We ran DFT (PBEsol) on a (10-10) slab of K2RhF6 (around 10 angstroms thick, outermost potassium swapped out for sodium) and found that its largest local magnetic moment (spin contribution) is 0.514 μ_B.
We ran DFT (PBEsol) on 4H-BaMnO3 (remark: not the ground state) and found that its largest local magnetic moment (spin contribution) is 2.388 μ_B. Measurements on BaMnO3 (P63cm) find an ordered moment of 1.31 μB (for Mn, at 1.7 K, by neutron diffraction, on a powder).